Task: estimate the DFT (r2SCAN) result for Sr3P4 [No. 43].
Answer: mean electron mass 0.75 m_e

Q: What does PET-MAD-S 1.6 (machine-learned potential) give for PtBi2 [No. 164] (initial symmetry P-3m1)?
A: The energy relative to the Pa-3 structure is 58.52 meV/atom.

In the lab, PbTiO3 (P4mm) shows an electronic permittivity of 7 (300 K) and a refractive index of 2.668 (ceramic, at 633 nm, 300 K, ellipsometry).
Q: What does DFT-PBE give for cubic PbTiO3 [Pm-3m]?
A: The lowest optical phonon at the zone centre (negative if imaginary) is -181.3 cm⁻¹, the mean electronic relative permittivity is 8.534, the long-wavelength refractive index (mean over directions) is 2.921 and the birefringence (extraordinary less ordinary index) is 0.000.

Q: What does DFT-PBEsol give for Ag2NiSn [No. 25] (biaxial ε∥ = +1.5%, (001) plane)?
A: The density of states within about 0.2 eV of the Fermi level is 0.481 states/eV per atom, the energy relative to the unstrained cell is 2.482 meV/atom and the mean in-plane stress, positive in tension is 1.651 GPa.

Task: estimate the DFT (r2SCAN) result for Mo4Cr4CN7 [P3m1] (+2.4% biaxial strain in the (0001) plane) (remark: doubtful).
Answer: density of states within about 0.4 eV of the Fermi level 0.617 states/eV per atom

Task: estimate the DFT (LDA) result for a sheet of Hf2Sn2S3Se5.
Answer: ionization energy 6.26 eV

Q: What does DFT (LDA) give for Sn2AsBr [No. 38] (under uniaxial strain of +1.5% in the [100] direction)?
A: The energy relative to the unstrained cell is 0.671 meV/atom and the uniaxial stress, positive in tension is 0.693 GPa.

Task: estimate the DFT-PBEsol result for BaAg2S2 [No. 164] (biaxial ε∥ = -1.5%, (10-10) plane).
Answer: energy relative to the unstrained cell 3.523 meV/atom and mean in-plane stress, positive in tension -1.667 GPa

Q: What does PET-OMAD-S (machine-learned potential) give for HfSnO4 [Cmmm] (+2.4% uniaxial strain along [100], other dimensions held)?
A: The energy relative to the unstrained cell is 8.113 meV/atom and the uniaxial stress, positive in tension is 8.499 GPa.

Task: estimate the PBE+D3(BJ) result for WMoSSe3 [Pmn21].
Answer: lattice constant a 3.245 Å, lattice constant b 12.62 Å, lattice constant c 5.615 Å, density 7.926 g/cm³, mean distance to the nearest neighbour 2.487 Å and shortest distance from W to its first shell of neighbours 2.525 Å

Task: estimate the LDA+SOC result for WC-type NbN [P-6m2] (+1% biaxial strain in the (0001) plane).
Answer: density of states within about 0.2 eV of the Fermi level 0.131 states/eV per atom

Q: What does PET-OMat-S (machine-learned potential) give for ReMoO6 [No. 99]?
A: The volume is 13.8 Å³/atom.

Experimentally, SnO2 (P42/mnm) at ambient pressure has a = 4.737, c = 3.186 Å (diffraction). Experimentally, SnO2 (tetragonal, P42/mnm) at ambient pressure has a density of 7 g/cm³.
Task: estimate the DFT-PBEsol result for rutile SnO2 [No. 136] (at 8 GPa).
Answer: lattice constant a 4.698 Å, lattice constant c 3.195 Å, density 7.100 g/cm³, mean distance to the nearest neighbour 2.031 Å, shortest distance from Sn to its first shell of neighbours 2.031 Å and longest distance from Sn to its first shell of neighbours 2.054 Å

Task: estimate the rev-vdW-DF2 result for MgTiSe3 [P4mm] (remark: doubtful).
Answer: mean electron mass 0.54 m_e

Task: estimate the r²SCAN+D3(BJ)-ATM result for Sn3ZnO4 [Pmm2] (Pmm2 order with 35% unlike pairs).
Answer: volume 17.2 Å³/atom

Q: What does PBE+U give for Y2Ni2O3S3 [No. 115]?
A: The density of states within about 0.2 eV of the Fermi level is 0.273 states/eV per atom.